Computed values

DFT-r2SCAN run on hexagonal GaRh6PaAs3 (space group P-6m2) finished: cell volume per atom = 15.6 Å³/atom
the RPA on formation and cohesion (on PBEsol's orbitals) run on cubic SnRh (space group P2_13) (remark: from white Sn) finished: random-phase-approximation (RPA) formation energy = -0.54 eV atom⁻¹
rev-vdW-DF2 run on Na2TiS3 (space group C2/m) finished: cell volume per atom = 19.4 Å³/atom
DFT-HSE06 run on 2H-MoTe2 finished: calculated direct band gap = 1.40 eV; vs observed: smallest direct gap 1.03 eV (room-temperature photoluminescence)
r²SCANh run on CsKNaSb (space group R3m) finished: net magnetic moment μ = 0.00 μB/atom
DFT-r2SCAN run on hexagonal TcZr6Sb2 (space group P-62m) finished: first-step H2 uptake by mass = 0.23 %
DFT-r2SCAN run on NaAlC4 (space group P42/nnm) finished: cell volume per atom = 17.3 Å³/atom
DFT-PBEsol run on orthorhombic Cu4AsTe3 (space group Cmm2) finished: cell volume per atom = 20.5 Å³/atom
DFT-r2SCAN run on RbIrF5 (space group P4/mmm) finished: cell volume per atom = 18.4 Å³/atom
DFT-r2SCAN run on eta-TiNi3 (space group P63/mmc) finished: density = 8.17 g/cm^3, decomposition energy ΔEd (compound minus competing phases) = -101 meV/atom, atomization energy per atom = 5.13 eV atom⁻¹, total DOS at the Fermi energy = 0.17 per eV per atom
PBE force theorem run on monoclinic RuMnCl6 (space group C2/c), transition: Curie finished: Curie-Weiss temperature ΘCW from force-theorem exchange parameters = 289 K, force-theorem magnon bandwidth = 72 meV, coefficient D of the long-wavelength magnon dispersion ħω ≈ Dq² from the force theorem = 257 meV Å²
DFT-PBE run on orthorhombic TaHf2LaN5 (space group Cmcm) finished: rigidity modulus = 126.8 GPa, Young's modulus = 318 GPa
DFT-r2SCAN run on orthorhombic Pt3KGe2 (space group Cmcm) finished: ΔHf = -0.42 eV atom⁻¹
DFT-r2SCAN run on cubic InPd3 (space group Pm-3m) finished: density = 11.27 g/cm^3, decomposition energy ΔEd (compound minus competing phases) = 30 meV/atom, atomization energy per atom = 4.15 eV atom⁻¹, total DOS at the Fermi energy = 0.75 per eV per atom
DFT-r2SCAN run on Fe3VO6 (space group R3) finished: cell volume per atom = 10.0 Å³/atom
DFT-HSE06 run on cubic RuTiAgBaO6 (space group F-43m) finished: cell volume per atom = 12.0 Å³/atom
DFT-HSE06 run on tetragonal OsFeO4 (space group I4_1md) finished: calculated direct band gap = 1.39 eV, density = 8.11 g/cm^3
DFT-HSE06 run on cubic MgLi2Ge (space group Fm-3m) finished: density = 2.95 g/cm^3, decomposition energy ΔEd (compound minus competing phases) = 80 meV/atom
DFT-PBE run on hexagonal PtBaSi (space group P-6m2) finished: ΔHf = -0.81 eV atom⁻¹
DFT-r2SCAN run on BaSiB2O6 (space group P21/c) finished: density = 4.11 g/cm^3, decomposition energy ΔEd (compound minus competing phases) = 18 meV/atom, atomization energy per atom = 6.57 eV atom⁻¹
DFT-r2SCAN run on filled ice Ic (H2·H2O) (space group P4_12_12) finished: ΔHf = -0.62 eV atom⁻¹
DFT-r2SCAN run on tetragonal ordered Cs0.5Na0.5Co2As2 (space group P4/mmm) finished: density = 6.01 g/cm^3, decomposition energy ΔEd (compound minus competing phases) = 0 meV/atom, atomization energy per atom = 3.55 eV atom⁻¹, total DOS at the Fermi energy = 0.35 per eV per atom
r²SCAN+U run on cubic ZrFe3Ba4O12 (space group Im-3) finished: cell volume per atom = 13.1 Å³/atom
DFT-r2SCAN run on double perovskite RhMgLa2O6 (remark: the magnetic order is undecided) finished: net magnetic moment μ = 0.10 μB/atom